monoclinic ordered Sn0.2Si0.8C (#8), neutral copper interstitial, 30-site supercell, all Δμ = 0 relative to the elemental phases; SevenNet-l3i5+D3(BJ) (machine-learned potential); E_f: 3.1 eV
β-germanium(IV) nitride; DFT (PBEsol); calculated max. energy gap near EF: 1.865 eV; calculated energy gap between occupied and unoccupied states: 1.865 eV
gallium(III) nitride, neutral gallium interstitial, 36 atoms/cell; DFT (PBEsol); calculated max. energy gap near EF: 0.670 eV; calculated energy gap between occupied and unoccupied states: 0.000 eV [experiment: undoped GaN (wurtzite, P63mc): band gap 3.4 eV (at Γ)]
trigonal HfTi2N3 (#164), (10-10) face, 8.0 Å thick film; DFT (PBE); electronic density of states near the Fermi level (within about 0.2 eV): 0.514 states/eV per atom
FeNiAs4 (R-3m), Al substituting for Fe, 1 in 4; DFT (PBEsol); cell parameter a: 4.108 Å; c-axis lattice parameter: 19.95 Å; ⟨d⟩ from the doped site to its 8 NNs: 2.638 Å; atomic volume change ΔΩ/Ω0: 3.759 %
Nb4V2C3 (C2/m); MACE-MPA-0 (machine-learned potential); formation enthalpy: -0.5 eV atom⁻¹
zinc-blende AlAs (F-43m), Mg substituting for Al, 1 in 16; r2SCAN meta-GGA; cell parameter a: 5.694 Å; ⟨d⟩ from the doped site to its 4 NNs: 2.565 Å; atomic volume change ΔΩ/Ω0: 0.978 %
layered α-lithium metaaluminate, neutral fluorine interstitial, 28 atoms/cell; DFT-LDA; displacement d_max of the most displaced host atom: 0.449 Å
4H-carborundum, neutral silicon-on-carbon antisite (site 1 of 2), 32-atom cell, C-rich growth conditions; LAK (remark: doubtful: it includes the strain energy of another functional's geometry); E_f: 6.0 eV
orthorhombic In3P2As (#44), (100) face, 6.3 Å thick film; DFT (PBE); electron affinity χ: 4.3 eV
thortveitite-type indium digermanate (#12); DFT (PBE); calculated direct band gap: 1.764 eV [experiment: band gap 4.43 eV]
wurtzite lithium bromide (#186), neutral bromine interstitial, 36 atoms/cell; DFT (PBEsol); M_tot per cell: 1 μ_B; largest atomic spin magnetic moment: 0.294 μ_B
tetragonal ordered In0.4Al0.6As (#119), (100) face, 8.3 Å thick film; DFT (PBEsol); avg. NN distance rNN: 2.484 Å; height difference between the highest and lowest nuclei in the film: 7.242 Å; shortest interatomic distance d_min: 2.428 Å
trigonal Cd2ZnS2Se (#156), (11-20) face, 8.3 Å thick film; DFT (PBE); ionization potential: 5.9 eV
boron nitride, carbon on the nitrogen site in a sheet, site fraction 1/16; r2SCAN meta-GGA; cell parameter a: 2.513 Å; vertical height h between the lowest and highest atoms: 0.000 Å; ⟨d⟩ from the doped site to its 3 NNs: 1.511 Å; ΔA_atom/A_atom: 1.009 %
CuAlTe2 (I-42d), (110) surface, 8.5 Å film; DFT (PBEsol); ionization potential: 5.1 eV
monoclinic PdTa2S3Se3 (#8); r2SCAN+D3(BJ); cell parameter a: 12.28 Å; lattice parameter b: 3.311 Å; c-axis lattice parameter: 10.09 Å
rhombohedral ordered SnS1.75Se0.25 (#160), antimony on the tin site (next to 6 S), site fraction 1/8; DFT (PBE); cell parameter a: 7.519 Å; c-axis lattice parameter: 18.30 Å; ⟨d⟩ from the doped site to its 6 NNs: 2.663 Å; atomic volume change ΔΩ/Ω0: 0.395 %
tetragonal FePt2Hg (#123); DFT (PBE); cell parameter a: 2.879 Å; c-axis lattice parameter: 7.770 Å
hexagonal TiMoSi2 (#187); DFT (PBEsol) (remark: without LO-TO splitting); maximum zone-center phonon frequency (no LO-TO splitting): 427 cm⁻¹
cubic Laves phase Au2Bi, neutral gold monovacancy, 24-atom cell, Bi-rich growth conditions; DFT (PBE); E_f: 0.6 eV
TiTaC2 (Pmmn), W substituting for Ti, 1 in 8; DFT (PBEsol); electronic density of states near the Fermi level (within about 0.4 eV): 0.298 states/eV per atom
monoclinic In2GaAl3N6 (#8), neutral aluminum monovacancy (site 1 of 3), 36 atoms/cell; DFT (PBEsol); largest atomic spin magnetic moment: 0.435 μ_B
orthorhombic ordered GeS0.5Se0.5 (#26), two-dimensional structure, 1-layer; HSE06 hybrid DFT; calculated direct band gap: 2.139 eV [experiment: bulk GeS0.5Se0.5 (alloy, Pnma): smallest direct gap 1.38 eV (polarised absorption and photoreflectance)]